First-principles data

Mg12CdAgIn2 in I4/mmm, no. 139 by GGA-PBE -> average volume per atom 22.1 Å³ per atom
BeTiB in P-6m2, no. 187 by GGA-PBE -> average volume per atom 9.8 Å³ per atom
SrCaC2H4O6Cl2 in Cm by MACE-MPA-0 (machine-learned potential) -> average volume per atom 13.4 Å³ per atom
Th2SiGeO8 in I-4m2, no. 119 by revTPSS -> average volume per atom 14.0 Å³ per atom
ilmenite NaSbO3 by MACE-MPA-0+D3(BJ) (machine-learned potential) -> average volume per atom 12.9 Å³ per atom; vs lab value: volume 12.92 Å³/atom (diffraction)
Ag4BC3 in P-6m2, no. 187 by SevenNet-0 (machine-learned potential) -> average volume per atom 14.5 Å³ per atom
NiPt2Pd3Si3 in Amm2, no. 38 by PET-OMat-S (machine-learned potential) -> average volume per atom 14.0 Å³ per atom
InGa2As3 in I-4m2 by PBE+D3 -> average volume per atom 25.2 Å³ per atom
Al5As3Sb2 in Cm, no. 8 by PET-MAD-S 1.6 (machine-learned potential) -> average volume per atom 25.4 Å³ per atom
Ti2SO in Imm2, no. 44 by GGA-PBEsol -> average volume per atom 12.1 Å³ per atom
Zr6VTe2 in P-62m, no. 189 by r2SCAN meta-GGA -> average volume per atom 21.7 Å³ per atom
Pb2SnS2Se in I4mm, no. 107 by PET-OMat-S (machine-learned potential) -> average volume per atom 27.8 Å³ per atom
ZrSn3Se7S in Cm, no. 8 by DFT-LDA -> average volume per atom 24.2 Å³ per atom
Cs2Pb2Cl3IBr2 in Pmm2, no. 25 by r2SCAN meta-GGA -> average volume per atom 40.7 Å³ per atom
NaTh3 in Pm-3m, no. 221 by GGA-PBEsol -> average volume per atom 30.3 Å³ per atom
Zn2SSe in R3m, no. 160 by PET-OMat-S (machine-learned potential) -> average volume per atom 21.9 Å³ per atom
Sn2PbCdZnSe5 in Cm, no. 8 by PET-OMat-S (machine-learned potential) -> average volume per atom 26.5 Å³ per atom
hexagonal LaCl3 by PET-OMat-S+D3(BJ) (machine-learned potential) -> average volume per atom 26.1 Å³ per atom
K2TeO3 in P-3, no. 147 by SCAN -> average volume per atom 19.8 Å³ per atom; vs lab value: volume 20.11 Å³/atom (diffraction)
HfSn3O8 in Cmmm, no. 65 by SevenNet-0 (machine-learned potential) -> average volume per atom 12.6 Å³ per atom
InGaSb2 in P3m1, no. 156 by GGA-PBEsol -> average volume per atom 31.4 Å³ per atom
HfZr3C3N in C2/m, no. 12 by GGA-PBE -> average volume per atom 12.7 Å³ per atom
GaAs by RPBE -> average volume per atom 24.5 Å³ per atom; vs lab value: volume 22.59 Å³/atom (diffraction)
Zn2TeSe in P-4m2, no. 115 by GGA-PBE -> average volume per atom 26.5 Å³ per atom